First-principles data

| Formula | Symmetry | System | Method | Volume [Å3/atom] | experimental value |
|---|---|---|---|---|---|
| Pd | Fm3̄m, No. 225 | - | DFT (PBE) | 15.3 | volume = 14.75 Å³/atom (diffraction) |
| AsPN2Cl4 | Cm | +4.5% uniaxial strain along [010] | PBE+D3(BJ) | 24.9 | - |